Computed values

1. rhombohedral As1 P1 Pb1 Si1 (R3m): rev-vdW-DF2 mean carrier speed at the Fermi energy 10.05 10⁵ m/s
2. rhombohedral Ir1 Pd1 (R-3m), +2.4% biaxial strain in the (0001) plane: PW91 mean carrier speed at the Fermi energy 4.122 10⁵ m/s
3. rhombohedral Cd1 N2 V1 (R-3m), on the lattice of MnVN2: PBE mean carrier speed at the Fermi energy 1.863 10⁵ m/s, largest local spin magnetic moment μ_spin 0.909 Bohr magnetons
4. hexagonal Ti (P6/mmm), at 2 GPa: rev-vdW-DF2 mean carrier speed at the Fermi energy 2.338 10⁵ m/s
5. δ-NbN: optB88-vdW mean carrier speed at the Fermi energy 8.344 10⁵ m/s
6. hexagonal Sb1 W1 (P63/mmc), on the lattice of CrSb: revTPSS (remark: doubtful) mean carrier speed at the Fermi energy 3.300 10⁵ m/s
7. tetragonal Al2 Co1 Ir1 (P4/mmm), on the lattice of CoAgAl2: PBEsol (remark: doubtful) mean carrier speed at the Fermi energy 4.820 10⁵ m/s
8. cubic Ge1 Li3 (Fm-3m), on the lattice of In3Ge: r2SCAN mean carrier speed at the Fermi energy 5.708 10⁵ m/s
9. trigonal Pd1 Se1 Te1 (P3m1), +3% biaxial strain in the (0001) plane: LDA (remark: doubtful) mean carrier speed at the Fermi energy 5.647 10⁵ m/s
10. cubic Ge1 V3 (Pm-3m): PBE (remark: doubtful) mean carrier speed at the Fermi energy 2.059 10⁵ m/s
11. hexagonal N1 Zr1 (P63/mmc), -3% uniaxial strain along [1-100], other dimensions held: r2SCAN (remark: doubtful) mean carrier speed at the Fermi energy 4.785 10⁵ m/s
12. TiNbCSn (P3m1), at 0.5 GPa: r2SCAN+rVV10 mean carrier speed at the Fermi energy 2.781 10⁵ m/s
13. BaGe (Cmcm), +1% uniaxial strain along [001]: PBE (remark: doubtful) mean carrier speed at the Fermi energy 3.062 10⁵ m/s
14. hexagonal C1 Ge1 Sn2 (P-6m2): r2SCAN+rVV10 (remark: doubtful) mean carrier speed at the Fermi energy 4.875 10⁵ m/s
15. trigonal Bi1 Cu1 Te2 (P3m1): PBE (remark: doubtful) mean carrier speed at the Fermi energy 3.637 10⁵ m/s
16. L12 LaPd3 (Pm-3m), -1% biaxial strain in the (001) plane: LDA (VWN) mean carrier speed at the Fermi energy 7.483 10⁵ m/s
17. cubic Bi1 Li1 Pt1 Rh1 (F-43m): PBE mean carrier speed at the Fermi energy 2.757 10⁵ m/s
18. L10 CoFe (P4/mmm), at 7.5 GPa: PBE (remark: doubtful) mean carrier speed at the Fermi energy 3.418 10⁵ m/s
19. hexagonal Ge1 N2 Sn1 (P-6m2): LDA (remark: doubtful) mean carrier speed at the Fermi energy 4.830 10⁵ m/s
20. trigonal As1 Cl1 Hg2 (P3m1), on the lattice of Cd2AsCl: PBE+D3(BJ) (remark: doubtful) mean carrier speed at the Fermi energy 3.825 10⁵ m/s
21. hexagonal Mn1 Te1 (P63/mmc): PBEsol mean carrier speed at the Fermi energy 3.194 10⁵ m/s, largest local spin magnetic moment μ_spin 3.577 Bohr magnetons [experiment: ordered moment = 4.62 μB (for Mn, at 2 K, by neutron diffraction, on a single crystal)]
22. Mo2Ni (Fm-3m): PBEsol (remark: doubtful) mean carrier speed at the Fermi energy 3.530 10⁵ m/s
23. Li2MgSn (P4/mmm): PBE+D3(BJ) (remark: doubtful) mean carrier speed at the Fermi energy 10.14 10⁵ m/s
24. hexagonal Hf1 N2 Ta1 (P-6m2): PBE (remark: doubtful) mean carrier speed at the Fermi energy 4.820 10⁵ m/s
25. full-Heusler TiCo2Sn, at 4.5 GPa: PBE mean carrier speed at the Fermi energy 3.271 10⁵ m/s, largest local spin magnetic moment μ_spin 1.035 Bohr magnetons, orientationally averaged unscreened plasma frequency 2.705 eV, ⟨ρλ⟩ (orientational average) 26.68 10⁻¹⁶ Ω m² [experiment: TiCo2Sn (Fm-3m) at ambient pressure: ordered moment = 1.03 μB (for Co, Moment per Co)]
26. CaSi2 (Fm-3m): revPBE (remark: doubtful) mean carrier speed at the Fermi energy 5.337 10⁵ m/s
27. L10 CuAu (P4/mmm): r2SCAN (remark: doubtful) mean carrier speed at the Fermi energy 9.599 10⁵ m/s
28. cubic Ag (Im-3m): PBEsol mean carrier speed at the Fermi energy 13.72 10⁵ m/s
29. hexagonal Co1 Se1 (P63/mmc), -2.4% uniaxial strain along [0001]: LDA (remark: doubtful) mean carrier speed at the Fermi energy 3.407 10⁵ m/s
30. orthorhombic Ga1 In1 N1 Sb1 (Pmm2): rSCAN mean carrier speed at the Fermi energy 7.654 10⁵ m/s
31. cubic Cu2 Ru1 (Fm-3m), on the lattice of CoCu2: PBEsol mean carrier speed at the Fermi energy 2.560 10⁵ m/s, largest local spin magnetic moment μ_spin 1.049 Bohr magnetons
32. rhombohedral Bi1 Pb1 (R-3m): r2SCAN mean carrier speed at the Fermi energy 13.17 10⁵ m/s